First-principles data

Cl1 Hg1 (I4/mmm, tetragonal) by GW (G0W0 from HSE06) → calculated smallest direct gap 5.168 eV
S4 Si1 Zr1 (I4<sub>1</sub>/amd, tetragonal), pressurized to 1 GPa by evGW0@r2SCAN → calculated smallest direct gap 2.962 eV
Ag1 Cd1 Na1 S1 Se1 (P3m1, trigonal), uniaxial strain ε = +1.5% along [1-100] by M06 → calculated smallest direct gap 1.475 eV
Zr2Pd2InBi (I-42d) by HSE06 → calculated smallest direct gap 0.589 eV
MgV2O4 (Cmcm), no spin by HSE12s (remark: doubtful) → calculated smallest direct gap 1.244 eV
O4 Pb1 Sn1 Sr1 (Cmcm, orthorhombic) by DD-RSH-CAM → calculated smallest direct gap 4.744 eV
C<sub>12</sub>H<sub>16</sub>CdN<sub>2</sub>S<sub>8</sub> (C2/m, monoclinic) by r2SCAN0 → calculated smallest direct gap 3.278 eV
BaPd4O8 (R-3m) by HISS+SOC (remark: doubtful) → calculated smallest direct gap 0.729 eV
F3 P1 (Ama2, orthorhombic), under biaxial strain of +0.75% in the (100) plane by GW (G0W0 from r2SCAN) → calculated smallest direct gap 10.61 eV
Ag2 Cd1 S2 Se1 Sn1 Te1 (Cm, monoclinic), +2.4% strain along the [010] axis, no transverse cell relaxation by HSE06 → calculated smallest direct gap 0.800 eV, energy relative to the unstrained cell 3.147 meV/atom, uniaxial stress, positive in tension 1.621 GPa
Cd1 F2 (Pnma, orthorhombic), under biaxial strain of +1% in the (010) plane by PBEsol → calculated smallest direct gap 2.760 eV; vs observed: unstrained Cd1 F2 (Fm-3m): smallest direct gap = 8.4 eV
C12H4F4Cl2O2 (P-1), at 2 GPa by M06-SX → calculated smallest direct gap 2.695 eV